DFT results

Formula, Space group, Case, Method, Remark, Result, experimental value
orthorhombic Zr3NbN4, "Pmm2, No. 25", -, hybrid DFT (HSE06), -, density of states within about 0.2 eV of the Fermi level 0.313 states/eV per atom, -
cubic ScHfMo4, "F-43m, No. 216", at 10 GPa, hybrid DFT (HSE06), -, lowest optical phonon at the zone centre (negative if imaginary) 154.5 cm⁻¹, -
CuAgB2S4, I-4, -1.2% biaxial strain in the (100) plane, DFT (r2SCAN), -, volume 15 Å³/atom, -
zincblende BeS, -, under biaxial strain of -1.5% in the (110) plane, SevenNet-0+D3(BJ) (machine-learned potential), -, volume 14 Å³/atom, -
trigonal Ta2W7, "P-3m1, No. 164", -, EAM (force field), without LO-TO splitting, highest zone-center phonon frequency 199 cm-1, -
ScAgSe2, R3m, +3% uniaxial strain along [0001], MS-B86bl, -, theoretical smallest direct gap 1.557 eV, -
monoclinic MgSbSe2Br, "C2/m, No. 12", -, hybrid DFT (HSE06), without LO-TO splitting, highest zone-center phonon frequency 271 cm-1, -
Cu3Au-type VPt3, -, [111] axis strained uniaxially by -2%, LAK, -, theoretical band gap 0.0 eV, -
TiNiAl4, Amm2, -, r2SCAN+rVV10, -, "density of states within about 0.2 eV of the Fermi level 0.506 states/eV per atom; Drude plasma energy (mean over directions) 4.058 eV; resistivity times mean free path, ρλ (mean over directions) 13.88 10⁻¹⁶ Ω m²", -
monoclinic In2GaP2Sb, "Cm, No. 8", -, DFT (r2SCAN), -, lowest optical phonon at the zone centre (negative if imaginary) 51.66 cm⁻¹; mean lattice thermal conductivity at 300 K 16.30 W/(m K); mean lattice thermal conductivity at 300 K with a single isotope of each element 16.50 W/(m K), -
cubic LaAlCl6, "Fm-3m, No. 225", -, DFT (PBEsol), -, volume 32 Å³/atom, -
NiWO4, P-1, -, DFT (PBEsol), not the ground state; doubtful: it relaxed to a cell whose proportions differ from the given one's by over 8%, volume 10 Å³/atom, NiWO4 (P2/c): volume 10.65 Å³/atom (diffraction)
AgAuAl2O4, P-6m2, 1 + 1 superlattice, SCAN+rVV10, -, mean electron effective mass 0.57 m_e, -
chalcopyrite ZnSiAs2, I-42d, at 1.5 GPa, vdW-DF-cx, -, volume 22 Å³/atom, -
vacancy-ordered double perovskite Cs2HfCl6, -, -, MACE-MPA-0 (machine-learned potential), -, volume 35 Å³/atom, -
Ba2V2Se2OF2, I4/mmm, -, hybrid DFT (HSE06), not the ground state, net magnetic moment 0.7 μB/atom, -
CuAu-I Ga0.5Al0.5As, -, at 1 GPa, DFT (PBEsol), -, change in volume -1.347 %, -
monoclinic BaCuBSe3, "C2/m, No. 12", at 6 GPa, DFT (r2SCAN), -, theoretical smallest direct gap 0.755 eV, -
rhombohedral ordered AgSn0.5Ge0.5Br3, "R3, No. 146", [0001] axis strained uniaxially by -3%, TASK, -, theoretical smallest direct gap 3.869 eV, -
orthorhombic NbW, "Amm2, No. 38", -, DFT (PBEsol), -, volume 16 Å³/atom, -
orthorhombic ordered Ba3Sr0.5Ca1.5Mg, "Imm2, No. 44", -, DFT (LDA), doubtful: it includes the strain energy of another functional's geometry, energy of mixing from Ba2SrCa and Ba2MgCa in the F-43m structure 21.59 meV/atom, -
InGa5PBi5, P3m1, -, DFT (r2SCAN), -, formation energy 0.0 eV/atom, -
tetragonal Mg3YAu4, "P4/mmm, No. 123", -, DFT (LDA), -, density of states within about 0.2 eV of the Fermi level 0.422 states/eV per atom, -
monoclinic NaAl2S3I, "Cm, No. 8", in the AgAl2S3I lattice, DFT (r2SCAN), -, static dielectric constant 6, -